Computed values

Compound & Symmetry & Case & experiment & Method & Remark & Result \\
\hline
GeSn6C7 & R3m & - & - & rev-vdW-DF2 & - & density 6.494 g/cm³; mean distance to the nearest neighbour 1.971 Å; lattice constant a 3.146 Å; lattice constant c 77.76 Å; mean distance from the Sn site to its first shell of neighbours 2.262 Å \\
C15 NbCr2 & Fd-3m & - & - & PBE & - & density of states within about 0.2 eV of the Fermi level 1.089 states/eV per atom \\
Zn$_{2}$SnGeO$_{6}$ & R3 & biaxial ε$_{∥}$ = +1.5%, (0001) plane & - & r2SCAN & - & computed smallest direct gap 1.658 eV \\
ordered Hf$_{0.25}$Ti$_{0.75}$O$_{2}$ & C2/m & - & - & PBEsol & - & shortest distance from Hf to its first shell of neighbours 2.055 Å; longest distance from Hf to its first shell of neighbours 2.059 Å \\
PbHgSe$_{2}$ & P4/mmm & under 1.5 GPa & - & r2SCAN & - & density of states within about 0.2 eV of the Fermi level 0.229 states/eV per atom; mean Fermi velocity 6.998 10⁵ m/s \\
TiVO$_{3}$ & R$\bar{3}$ & - & - & PBE & not the ground state & largest spin moment on one atom 1.431 μB \\
Tl$_{2}$SbBi & P$\bar{4}$m2 & constrained to the In$_{2}$SbBi lattice & - & rev-vdW-DF2 & - & density of states within about 0.2 eV of the Fermi level 0.187 states/eV per atom; mean Fermi velocity 5.850 10⁵ m/s \\
chalcopyrite zinc germanium phosphide & I$\bar{4}$2d & - & Debye temperature = 428 K (chalcopyrite, calorimetric, 0 K value, low-temperature specific heat) & r2SCAN & - & elastic Debye temperature 443.4 K \\
ordered Ga$_{0.75}$Al$_{0.25}$N & P3m1 & uniaxial strain ∥ [0001]: +2% & - & PBEsol & - & energy relative to the unstrained cell 4.488 meV/atom; uniaxial stress, positive in tension 6.643 GPa \\
TiTa$_{3}$NbC$_{5}$ & Imm2 & uniaxial strain ∥ [001]: +1.5% & - & PET-OMAD-S (machine-learned potential) & - & volume 10.8 Å³ per atom \\
VCrN$_{2}$ & P4/mmm & - & - & PBEsol & doubtful & formation energy -0.88 eV per atom \\
MgCr$_{4}$S$_{8}$ & R3m & uniaxial strain ∥ [11$\bar{2}$0]: +1.5% & - & SevenNet-l3i5 (machine-learned potential) & doubtful & energy relative to the unstrained cell 0.908 meV/atom; uniaxial stress, positive in tension 1.059 GPa \\
GaAlTe$_{3}$ & C2/m & - & - & PBEsol+D3(BJ) & doubtful & density of states within about 0.2 eV of the Fermi level 0.133 states/eV per atom \\
In2PAs & P-4m2 & - & - & GFN1-xTB (tight binding) & - & energy relative to the P3m1 structure -9.24 meV/atom \\
Mn$_{2}$SbCd & P$\bar{6}$m2 & - & - & PBE & - & density of states within about 0.2 eV of the Fermi level 0.851 states/eV per atom; mean Fermi velocity 3.224 10⁵ m/s; spin polarisation near the Fermi level -40.83 %; largest spin moment on one atom 3.575 μB \\
CsNiCl3 & P63/mmc & - & optical gap = 3.51 eV (powder, diffuse reflectance) & PBEsol & - & computed band gap 0.86 eV \\
Zn$_{4}$SiS$_{6}$ & Cc & - & - & PBEsol & - & hole mass (harmonic mean over directions) 0.619 m_e \\
In3GaN2As2 & P-4m2 & - & - & PBEsol & - & lattice constant a 3.805 Å; lattice constant c 21.96 Å; density 6.184 g/cm³; mean distance to the nearest neighbour 2.269 Å; shortest distance from N to its first shell of neighbours 2.113 Å; longest distance from N to its first shell of neighbours 2.223 Å \\
Li$_{8}$SiO$_{6}$ (octalithium silicate) & P6$_{3}$cm & +3% shear, axes [11$\bar{2}$0] and [1$\bar{1}$00] & - & PET-OMAD-S+D3(BJ) (machine-learned potential) & - & energy relative to the unstrained cell 1.376 meV/atom; shear stress 1.716 GPa \\
Hf$_{3}$Se$_{5}$S & - & nanosheet, in-plane ε$_{xx}$ = ε$_{yy}$ = +0.8% & - & PBE & - & mean distance to the nearest neighbour 2.633 Å; height between the outermost atoms 3.152 Å; shortest distance from S to its first shell of neighbours 2.557 Å; longest distance from S to its first shell of neighbours 2.557 Å \\
InSbTe$_{3}$ & - & nanosheet, in-plane ε$_{xx}$ = ε$_{yy}$ = +3.2% & - & PBEsol & doubtful & ionization potential 5.44 eV \\
ZnGeTi$_{2}$O$_{6}$ & R3 & biaxial ε$_{∥}$ = -3%, (0001) plane & - & r2SCAN & - & mean electron effective mass 1.70 electron masses \\
Ru$_{2}$Co$_{2}$CuAl$_{3}$ & P2/m & - & - & PBE & - & volume 12.6 Å³ per atom \\
TiSi$_{2}$O$_{6}$ & C222 & - & - & PBE0 & - & computed band gap 6.81 eV \\